First-principles data

Q: What does r2SCAN+rVV10 give for AgVO3 [#161] (remark: without LO-TO splitting)?
A: The highest-frequency Γ mode without LO–TO splitting is 889 cm⁻¹.
When AgVO3 (C2/c) is measured, the highest zone-centre phonon is 930 cm⁻¹ (powder, ATR-FTIR).

Q: What does r2SCAN+rVV10 give for SrWP2 [#157]?
A: The volume is 20.5 Å3/atom.